Computed values

Within SevenNet-0+D3(BJ) (machine-learned potential), ordered Bi2S0.5Se0.5Te2 (Cm) is found to have a bulk modulus K of 40 GPa. Pd3Nb2O8 (P-1) was studied in SevenNet-l3i5 (machine-learned potential), where its bulk modulus K equals 62 GPa. Sc2TiRh3 (Cmmm) was studied in MACE-MPA-0 (machine-learned potential), where its bulk modulus K equals 145 GPa. Hf2ZrTi3Nb3Ga3 (Cmm2) was studied in PBEsol, where its bulk modulus K equals 130 GPa. Within HISS, Na2AgTlCl6 (R3) is found to have a bulk modulus K of 27 GPa. Sc2SnSe (R-3m) was studied in LDA, where its bulk modulus K equals 83 GPa. Within PBEsol, RbZnSbCl6 (P312) is found to have a bulk modulus K of 16 GPa. Within MACE-MPA-0 (machine-learned potential), MgTiIrGa (F-43m) is found to have a bulk modulus K of 173 GPa. Within PBEsol, AlCo3Ge2 (P6/mmm) is found to have a bulk modulus K of 174 GPa. YZn3Al4 (P4/mmm) was studied in PET-MAD-S 1.6 (machine-learned potential), where its bulk modulus K equals 88 GPa. Within PBEsol, VSiO2 (R-3m) is found to have a bulk modulus K of 202 GPa. Within PBEsol, Y2Sc3AgSe8 (R3m) is found to have a bulk modulus K of 61 GPa. ordered NbMoS0.5Se3.5 (P3m1) was studied in rVV10, where its bulk modulus K equals 49 GPa. Within SevenNet-0+D3(BJ) (machine-learned potential), RbInSbH (P3m1) is found to have a bulk modulus K of 16 GPa. Within AFQMC, perovskite potassium zinc fluoride (Pm-3m) is found to have a bulk modulus K of 77 GPa. In the lab, it shows a bulk modulus of 77.6 GPa (from measured elastic constants). Within SevenNet-0 (machine-learned potential), LaZrCo2Ge2 (P-3m1) is found to have a bulk modulus K of 95 GPa.